Computed values

r2SCAN predicts that Mg3Zn3S4Se2 in #156 has a volume of 22.2 Å³ per atom. rVV10 predicts that C50H56F4N4O2 in #2 has a volume of 8.8 Å³ per atom. MACE-MPA-0 (machine-learned potential) gives GeSb2Se2Te2 in R-3m (at 2 GPa) a volume of 26.2 Å³ per atom. MACE-MPA-0 (machine-learned potential) gives RbAuF4 in P4/mmm a volume of 19.9 Å³ per atom. As measured, RbAuF4 (I4/mcm) has a volume of 18.86 Å³/atom (diffraction).